Crystal	Symmetry	Case	Theory	Remark	Result	experimental value
HfAsBi	P4/nmm	-	PET-OMat-S (machine-learned potential)	-	volume 24 Å³/atom	-
Hf<sub>2</sub>V<sub>3</sub>NbN<sub>6</sub>	P-6m2, #187	-	PET-OMAD-S (machine-learned potential)	-	elastic constant C44 109.6 GPa; Poisson's ratio (Hill average) 0.287; longitudinal speed of sound in a polycrystal 6.951 km/s; transverse speed of sound in a polycrystal 3.800 km/s; elastic Debye temperature 591.6 K	-
ordered NaBeAs<sub>0.25</sub>P<sub>0.75</sub>	I4mm, #107	-	HSE06	-	calculated smallest direct gap 2.250 eV	-
RbCaSbBr<sub>6</sub>	P312, #149	-	MACE-MPA-0+D3(BJ) (machine-learned potential)	-	shear modulus (Hill average) 4.64 GPa; Young's modulus (Hill average) 12.34 GPa; elastic constant C11 25.78 GPa; elastic constant C12 14.77 GPa; elastic constant C13 8.09 GPa; elastic constant C33 10.62 GPa	-
Lu<sub>2</sub>ScInO	P4/mmm, #123	-	r²SCAN	-	calculated band gap 0.0 eV	-
PbTe	P6<sub>3</sub>/mmc, #194	+1.2% biaxial strain in the (11-20) plane	GFN1-xTB (tight binding)	-	energy relative to the unstrained cell 2.477 meV/atom; mean in-plane stress, positive in tension 1.161 GPa	-
NaRa<sub>2</sub>O<sub>6</sub>Br	Fm-3m, #225	-	TM	-	calculated band gap 0.9 eV	-
CaHfN<sub>2</sub>	I-42d, #122	-	r²SCAN	-	volume 16 Å³/atom	-
Hf2Mo3VC6	P3m1	on the lattice of Hf2Ta3VC6	r²SCAN	-	density of states within about 0.4 eV of the Fermi level 0.458 states/eV per atom	-
B2 CoHf	-	-	MACE-MPA-0 (machine-learned potential)	not the ground state	formation energy -0.4 eV/atom	formation enthalpy = -95 kJ/mol (experimental value quoted from Guo and Kleppa)
CdAlSiN3	P21	+3% biaxial strain in the (100) plane	GLLB-SC	-	calculated smallest direct gap 3.798 eV	-
MgAgGaSe<sub>3</sub>	Cm, #8	-	r²SCAN	-	lattice constant a 13.77 Å; lattice constant b 4.075 Å; lattice constant c 6.034 Å; density 4.777 g/cm³; mean distance to the nearest neighbour 2.466 Å; β of the conventional cell 115.7 °	-
VMo<sub>5</sub>	Cmmm, #65	-	WC	-	volume 15 Å³/atom	-
CsPN<sub>2</sub>	Fd-3m, #227	-	GAM	-	formation energy -0.1 eV/atom	-
SeS	P1	-	PET-MAD-S 1.6+D3(BJ) (machine-learned potential)	doubtful: it relaxed to a cell whose proportions differ from the given one's by over 8%	lowest optical phonon at the zone centre (negative if imaginary) 56.76 cm⁻¹	-
ScCuSi	P6<sub>3</sub>/mmc, #194	+1.6% biaxial strain in the (0001) plane	rSCAN	-	volume 16 Å³/atom	-
CsYLuF<sub>7</sub>	Amm2, #38	-	PBEsol	without LO-TO splitting	highest zone-center phonon 490 cm-1	-
YScIn<sub>2</sub>N<sub>4</sub>	Pmm2, #25	-1% uniaxial strain along [001]	r²SCAN	-	calculated band gap 1.9 eV	-
NbRuMo<sub>2</sub>	P4/mmm, #123	-	PET-OMAD-S (machine-learned potential)	-	bulk modulus 246 GPa	-
Sb<sub>3</sub>O<sub>4</sub>I	P4/mmm, #123	-	MACE-MPA-0 (machine-learned potential)	-	formation energy -1.2 eV/atom	-
ordered MgTe<sub>0.5</sub>Se<sub>0.5</sub>	P4/nmm, #129	2 + 2 superlattice	PET-OMAD-S+D3(BJ) (machine-learned potential)	-	volume 22 Å³/atom	-
SrO<sub>2</sub>	Immm, #71	on the lattice of CaO2	PBEsol	without LO-TO splitting	highest zone-center phonon 963 cm-1	unstrained SrO2 (I4/mmm): highest zone-centre phonon = 865 cm⁻¹ (powder, Raman)
CaMgSeS	Amm2, #38	-1.2% uniaxial strain along [010]	MACE-MPA-0 (machine-learned potential)	-	volume 24 Å³/atom	-
beta-cristobalite-type GeO2	I-42d	-	HSE06+BSE	-	binding energy of the lowest direct exciton 1.165 eV; energy of the lowest bright exciton 4.849 eV; refractive index at 589 nm with excitons 1.699	GeO2 (amorphous): refractive index = 1.607 (at 589 nm)
ordered AlTe<sub>0.5</sub>S<sub>0.5</sub>	R3m, #160	on the lattice of Ga2TeS	PBEsol	-	mean distance to the nearest neighbour 2.685 Å; mean distance from the Al site to its 6 nearest neighbours 2.780 Å	-
10H-SiC	P3m1, #156	+1% uniaxial strain along [0001], other dimensions held	PBE0-1/3	-	calculated smallest direct gap 5.501 eV	unstrained SiC (3C, F-43m): smallest direct gap = 6.0 eV (298 K)
AuCu<sub>2</sub>VSe<sub>4</sub>	P-42m, #111	-	HISS+SOC	-	calculated band gap 1.7 eV	-
tiemannite (HgSe)	-	-1% uniaxial strain along [111]	PBEsol	-	energy relative to the unstrained cell 0.508 meV/atom; uniaxial stress, positive in tension -0.561 GPa	-
Lu<sub>2</sub>O<sub>2</sub>Se	P-3m1, #164	-	AM05	-	calculated smallest direct gap 2.163 eV	-
LaCu<sub>2</sub>B<sub>2</sub>C	I4/mmm, #139	-	PBEsol	-	density of states within about 0.2 eV of the Fermi level 0.427 states/eV per atom; shear modulus (Hill average) 65.36 GPa; Young's modulus (Hill average) 169.9 GPa; elastic constant C11 235.8 GPa; elastic constant C12 117.3 GPa; elastic constant C13 109.5 GPa	-
ordered Sr<sub>0.5</sub>Ca<sub>0.5</sub>SnTeS	P2/m, #10	-	vdW-DF2	-	calculated band gap 1.1 eV	-
Mg4La	I4/m	-	MS1	-	density of states within about 0.2 eV of the Fermi level 0.447 states/eV per atom	-